Calculated properties

1. Al6N2P2SbAs (space group No. 1): LAK (remark: doubtful: it includes the strain energy of another functional's geometry) formation energy per atom -0.62 eV atom⁻¹
2. TiTa2N3 (space group No. 8): r2SCAN+SOC theoretical Eg 0.00 eV
3. TaNi6Cd (space group P4/mmm): LDA formation energy per atom -0.21 eV atom⁻¹
4. GaCo2Mg3 (space group No. 123): PBEsol K0 73 GPa
5. HgLaPO (space group No. 129): MACE-MPA-0 (machine-learned potential) elastic stiffness coefficient c44 16.30 GPa, Poisson's ratio (Hill) 0.348, longitudinal acoustic velocity (polycrystalline average) 3.712 km s⁻¹, vt (polycrystal) 1.794 km s⁻¹, Debye temperature derived from elastic moduli 221.3 K
6. Au4PdYb (space group No. 216): r2SCAN+SOC (remark: doubtful) DOS near EF (about ±0.2 eV) 2.484 states/eV per atom
7. Pt3IrMo4 (space group No. 38): r2SCAN DOS near EF (about ±0.2 eV) 0.545 states/eV per atom
8. TlYSTe (space group No. 160): PET-MAD-S 1.6 (machine-learned potential) lowest zone-center optical phonon frequency (negative if imaginary) 45.23 1/cm, average lattice thermal conductivity at 300 K 1.408 W/m·K, κ_lat ⊥ c at 300 K 1.691 W/m·K, κL along the c axis at 300 K 0.843 W/m·K, mean κ_lat of the monoisotopic crystal at T = 300 K 1.413 W/m·K
9. AgCsF2 (space group No. 166): PBEsol static relative permittivity 4.3
10. PbSn2Si (space group No. 156), at 4.5 GPa: r2SCAN (remark: without LO-TO splitting) maximum zone-center phonon frequency (no LO-TO splitting) 442 1/cm
11. α-IrV, uniaxially strained by -1% along [100]: PBEsol (remark: doubtful: the average over energy may be far from the value at the Fermi level itself, and can even change the other way) DOS near EF (about ±0.2 eV) 0.663 states/eV per atom
12. ZrCo2Ge2 (space group No. 139): PET-OMat-S (machine-learned potential) lowest zone-center optical phonon frequency (negative if imaginary) 125.9 1/cm
13. Ag2Sn (space group C2/c): HSE06 theoretical Eg 0.00 eV
14. HInSe2 (space group No. 160): PBEsol+D3(BJ) (remark: doubtful) lowest zone-center optical phonon frequency (negative if imaginary) 111.4 1/cm
15. CoKO2 (space group No. 129): HISS (remark: not the ground state) cell volume per atom 14.3 Å³/atom [measured: volume = 14.36 Å³/atom (diffraction)]
16. IrNaS2 (space group No. 166): MACE-MPA-0+D3(BJ) (machine-learned potential) lowest zone-center optical phonon frequency (negative if imaginary) 148.9 1/cm
17. CaLa2Mg (space group P4/mmm): mBEEF formation energy per atom -0.02 eV atom⁻¹
18. Ti2WTa2 (space group No. 107): r2SCAN+SOC cell volume per atom 17.1 Å³/atom
19. Al4NPAs2 (space group No. 111): PBEsol (remark: without LO-TO splitting) maximum zone-center phonon frequency (no LO-TO splitting) 502 1/cm
20. ordered Hf0.25Zr0.5Ti0.25N (space group No. 25): PBEsol cell volume per atom 11.1 Å³/atom
21. BaHfP2O8 (space group P-3m1), +1.5% biaxial strain in the (0001) plane, other dimensions held: PBEsol strain energy per atom 5.027 meV atom⁻¹, average in-plane stress (tensile positive) 3.507 GPa
22. NbW2 (space group No. 65): r2SCAN lowest zone-center optical phonon frequency (negative if imaginary) 120.5 1/cm
23. ordered AlSiAs0.5P0.5 (space group No. 8): PET-OMAD-S (machine-learned potential) Hill-averaged shear modulus GH 41.80 GPa, aggregate Young's modulus Y (VRH) 106.4 GPa, largest normal-mode wavenumber at the simulation cell's Brillouin-zone center 470.3 1/cm, ΔH_mix relative to AlSiP (P3m1) and AlSiAs (P3m1) 0.534 meV atom⁻¹, Poisson's ratio (Hill) 0.273, theoretical Vickers hardness (Hv, empirical model) 6.312 GPa
24. SnCd2Cs2Te4 (space group No. 12), uniaxially strained by -3% along [100]: PBEsol static relative permittivity 21.4
25. Pb3SnS4 (space group Amm2), +1.6% biaxial strain in the (001) plane: rVV10 (remark: without LO-TO splitting) maximum zone-center phonon frequency (no LO-TO splitting) 238 1/cm
26. GaAlB2N4 (space group Amm2), -0.8% biaxial strain in the (001) plane: PBEsol cell volume per atom 8.1 Å³/atom
27. BiCuOTe (space group No. 129), uniaxially strained by -0.75% along [100]: HSEsol+SOC theoretical smallest direct gap 0.360 eV, strain energy per atom 0.373 meV atom⁻¹, stress along the uniaxial loading direction (positive for tension) -0.823 GPa
28. InAl3As3P (space group Pm): HSE06 theoretical smallest direct gap 1.952 eV
29. Zn2CdBe3Te6 (space group No. 156): PBE0 theoretical Eg 2.77 eV
30. WOCl4 (tungsten tetrachloride oxide) (space group No. 79), +1% (001) biaxial strain: HSE06 theoretical smallest direct gap 2.663 eV
31. Pt7Te (space group No. 225): LDA (remark: doubtful: it includes the strain energy of another functional's geometry) formation energy per atom 0.10 eV atom⁻¹
32. Cd3Hg2S4Te (space group Imm2), +1.5% biaxial strain in the (100) plane: PET-MAD-S 1.6 (machine-learned potential) cell volume per atom 27.8 Å³/atom